DFT results

Experimentally, unstrained In2S3 (β, I41/amd) has a density of 4.63 g/cm³ (300 K). When indium sulfide (R-3m, No. 166) (-0.75% (0001) biaxial strain) is calculated with PBE+D3(BJ), the lattice parameter a is 3.781 Å, the lattice parameter c is 26.54 Å, the density is 4.940 g/cm^3, the nearest-neighbor distance averaged over all atoms is 2.576 Å, the shortest In nearest-neighbour distance is 2.515 Å and the maximum distance from In to its first-shell neighbors is 2.818 Å.
We ran r2SCAN+D3(BJ) on PbSiAs2 (R3m) and found that its lattice parameter a is 3.886 Å, its lattice parameter c is 26.48 Å, its density is 5.540 g/cm^3 and its nearest-neighbor distance averaged over all atoms is 2.442 Å.
We ran PBE on PbSnSTe (Pmmn, No. 59) (uniaxially strained by -1.2% along [001]) and found that its lattice parameter a is 4.395 Å, its unit-cell edge length b is 6.251 Å, its lattice parameter c is 8.667 Å, its density is 6.773 g/cm^3, its nearest-neighbor distance averaged over all atoms is 2.993 Å and its shortest S nearest-neighbour distance is 2.899 Å.
We ran PBE on ScHf5 (P-62m) (at 3 GPa) and found that its lattice parameter a is 5.513 Å, its lattice parameter c is 5.001 Å, its density is 11.83 g/cm^3, its nearest-neighbor distance averaged over all atoms is 3.099 Å, its shortest Hf nearest-neighbour distance is 3.094 Å and its maximum distance from Hf to its first-shell neighbors is 3.234 Å.
As measured, unstrained Ti (P6/mmm) has a = 4.627, c = 2.83 Å (polycrystal, X-ray diffraction). As measured, unstrained Ti (P63/mmc) has a density of 4540 kg/m³ (at STP). We ran LDA on titanium (P6/mmm, No. 191) (-1.6% (11-20) biaxial strain) and found that its lattice parameter a is 4.414 Å, its lattice parameter c is 2.726 Å, its density is 5.109 g/cm^3, its nearest-neighbor distance averaged over all atoms is 2.583 Å, its shortest Ti nearest-neighbour distance is 2.511 Å and its maximum distance from Ti to its first-shell neighbors is 2.920 Å.
We ran PBEsol on ZrNbN2 (P-6m2, No. 187) (-0.5% (0001) biaxial strain) and found that its lattice parameter a is 3.027 Å, its lattice parameter c is 5.530 Å, its density is 8.028 g/cm^3, its nearest-neighbor distance averaged over all atoms is 2.210 Å, its shortest Zr nearest-neighbour distance is 2.266 Å and its maximum distance from Zr to its first-shell neighbors is 2.266 Å.
When Ta2Nb2CN3 (P4/mmm) (at 4 GPa) is calculated with r²SCAN, the lattice parameter a is 4.408 Å, the lattice parameter c is 4.404 Å, the density is 11.68 g/cm^3, the nearest-neighbor distance averaged over all atoms is 2.202 Å, the shortest Ta nearest-neighbour distance is 2.202 Å and the maximum distance from Ta to its first-shell neighbors is 2.204 Å.
When Ti3Nb3Al2C4 (P3m1, No. 156) (+1% (0001) biaxial strain) is calculated with PBEsol, the lattice parameter a is 3.107 Å, the lattice parameter c is 18.52 Å, the density is 5.626 g/cm^3, the nearest-neighbor distance averaged over all atoms is 2.258 Å, the shortest Nb nearest-neighbour distance is 2.141 Å and the maximum distance from Nb to its first-shell neighbors is 2.147 Å.
When Ta2Si2CGe3 (Cmm2, No. 35) (pressurized to 12 GPa) is calculated with LDA, the lattice parameter a is 8.622 Å, the unit-cell edge length b is 15.58 Å, the lattice parameter c is 3.378 Å, the density is 9.487 g/cm^3, the nearest-neighbor distance averaged over all atoms is 2.267 Å and the shortest Ge nearest-neighbour distance is 2.434 Å.
We ran PBEsol on CoCu (R-3m, No. 166) and found that its lattice parameter a is 2.458 Å, its lattice parameter c is 12.44 Å, its density is 9.374 g/cm^3 and its nearest-neighbor distance averaged over all atoms is 2.458 Å.
When In2PAs (Pmn21) (-1% uniaxial strain along [100]) is calculated with PBE, the lattice parameter a is 4.240 Å, the unit-cell edge length b is 8.586 Å, the lattice parameter c is 6.083 Å, the density is 5.031 g/cm^3, the nearest-neighbor distance averaged over all atoms is 2.597 Å and the shortest In nearest-neighbour distance is 2.578 Å.
We ran r²SCAN on Ge2Si (Imm2, No. 44) and found that its lattice parameter a is 3.951 Å, its unit-cell edge length b is 11.85 Å, its lattice parameter c is 5.587 Å, its density is 4.402 g/cm^3 and its nearest-neighbor distance averaged over all atoms is 2.408 Å.
When PtSi (Pnma) is measured, the density is 12.4 g/cm³ (300 K). We ran PBEsol on platinum silicide (P213, No. 198) and found that its lattice parameter a is 4.899 Å, its density is 12.61 g/cm^3, its nearest-neighbor distance averaged over all atoms is 2.446 Å and its smallest separation between any platinum atom and another atom is 2.446 Å.
When Li2GeVO4 (Pmn21, No. 31) is calculated with PBE+U, the lattice parameter a is 6.954 Å, the unit-cell edge length b is 5.370 Å and the lattice parameter c is 4.840 Å.
When B2 LiMg (Pm-3m) (at 3 GPa) is calculated with PBE, the lattice parameter a is 3.323 Å, the density is 1.413 g/cm^3, the nearest-neighbor distance averaged over all atoms is 2.878 Å, the shortest Mg nearest-neighbour distance is 2.878 Å, the maximum distance from Mg to its first-shell neighbors is 2.878 Å and the volume strain εV is -9.225 %.
Measurements on Co2Ge (NiAs type, P63/mmc) at ambient pressure find a = 3.93, c = 5 Å (composition may deviate from nominal). Measurements on Co2Ge (hexagonal, P63/mmc) at ambient pressure find a density of 8.91 g/cm³. When hexagonal dicobalt germanide (P63/mmc, No. 194) (pressurized to 10 GPa) is calculated with r²SCAN, the lattice parameter a is 3.910 Å, the lattice parameter c is 4.864 Å, the density is 9.827 g/cm^3, the nearest-neighbor distance averaged over all atoms is 2.315 Å, the shortest Ge nearest-neighbour distance is 2.257 Å and the maximum distance from Ge to its first-shell neighbors is 2.564 Å.
When Mo3Fe3Al2C2 (P-4m2, No. 115) (pressurized to 4 GPa) is calculated with PBE, the lattice parameter a is 3.977 Å, the lattice parameter c is 7.868 Å, the density is 7.118 g/cm^3, the nearest-neighbor distance averaged over all atoms is 2.114 Å, the shortest Mo nearest-neighbour distance is 1.989 Å and the maximum distance from Mo to its first-shell neighbors is 2.060 Å.
When a sheet of TaSe2 is calculated with PBE, the lattice parameter a is 3.473 Å, the nearest-neighbor distance averaged over all atoms is 2.614 Å, the thickness between the outermost atoms is 3.354 Å, the shortest Se nearest-neighbour distance is 2.614 Å and the maximum distance from Se to its first-shell neighbors is 2.614 Å.
We ran PBEsol on TaVO5 (P2/m) (at 10 GPa) and found that its lattice parameter a is 6.210 Å, its unit-cell edge length b is 3.530 Å, its lattice parameter c is 7.345 Å, its density is 6.486 g/cm^3, its nearest-neighbor distance averaged over all atoms is 1.807 Å and its shortest O nearest-neighbour distance is 1.665 Å.
When Sr2ZrTiO6 (Pmm2, No. 25) is calculated with r²SCAN, the lattice parameter a is 4.042 Å, the unit-cell edge length b is 7.999 Å, the lattice parameter c is 4.113 Å, the density is 5.124 g/cm^3, the nearest-neighbor distance averaged over all atoms is 2.095 Å and the shortest Sr nearest-neighbour distance is 2.684 Å.
In experiments on TiSb (P63/mmc), a = 4.115, c = 6.264 Å (B8_1). We ran PBEsol on NiAs-type titanium monoantimonide and found that its lattice parameter a is 3.981 Å, its lattice parameter c is 6.210 Å, its density is 6.610 g/cm^3, its nearest-neighbor distance averaged over all atoms is 2.774 Å, its shortest Sb nearest-neighbour distance is 2.774 Å and its maximum distance from Sb to its first-shell neighbors is 2.774 Å.
When Zr2Sn3Se10 (C2/m, No. 12) (+2% (100) biaxial strain) is calculated with PBE+D3(BJ), the lattice parameter a is 13.56 Å, the unit-cell edge length b is 3.866 Å, the lattice parameter c is 14.81 Å, the density is 5.715 g/cm^3, the nearest-neighbor distance averaged over all atoms is 2.720 Å and the shortest Se nearest-neighbour distance is 2.695 Å.
As measured, unstrained NbB2 (C32, P6/mmm) has a = 3.1, c = 3.264 Å (Nb-rich). As measured, unstrained NbB2 (hexagonal, P6/mmm) has a density of 6.8 g/cm³ (298 K). When AlB2-type NbB2 (P6/mmm) (-2% uniaxial strain along [0001]) is calculated with PBEsol, the lattice parameter a is 3.112 Å, the lattice parameter c is 3.226 Å, the density is 7.030 g/cm^3, the nearest-neighbor distance averaged over all atoms is 2.003 Å, the shortest Nb nearest-neighbour distance is 2.414 Å and the maximum distance from Nb to its first-shell neighbors is 2.414 Å.
We ran r²SCAN on BaSrPt2O6 (P-6m2, No. 187) (pressurized to 5 GPa) and found that its lattice parameter a is 5.460 Å, its lattice parameter c is 5.439 Å, its density is 8.408 g/cm^3, its nearest-neighbor distance averaged over all atoms is 2.169 Å, its shortest Sr nearest-neighbour distance is 2.731 Å and its maximum distance from Sr to its first-shell neighbors is 2.731 Å.